Computed values

Ga5Pt2Y4 (space group P2/m) / r²SCAN / volume per atom 21 Å^3/atom
NiPZn (space group F-43m) / r²SCAN / volume per atom 13 Å^3/atom
Ir3NiSi2 (space group Pmc21) / r²SCAN / volume per atom 13 Å^3/atom
C11H11N5O7 (space group P-1) / r2SCAN+rVV10 / volume per atom 10 Å^3/atom
CuRbSe3U (space group Cmcm) / r2SCAN+rVV10 / volume per atom 27 Å^3/atom
AsPd5Sb (space group P4/mmm) / r²SCAN / volume per atom 16 Å^3/atom; vs expt.: AsPd5Sb (Fd-3m): volume = 16.53 Å³/atom (diffraction)
Ni3O8 (space group R-3) / r2SCAN+U / volume per atom 9 Å^3/atom
CuSr3Zn2 (space group Pnma) / r²SCAN / volume per atom 31 Å^3/atom
Ge6Ru6Sc (space group P6/mmm) / r²SCAN / volume per atom 15 Å^3/atom
Se3Sn2Sr (space group Immm) / r2SCAN+rVV10 / volume per atom 28 Å^3/atom
C17H11MnN5S2 (space group C2/c) / r2SCAN+rVV10 / volume per atom 12 Å^3/atom
Ba2CuAl4Si3 (space group P-4m2) / r²SCAN / volume per atom 21 Å^3/atom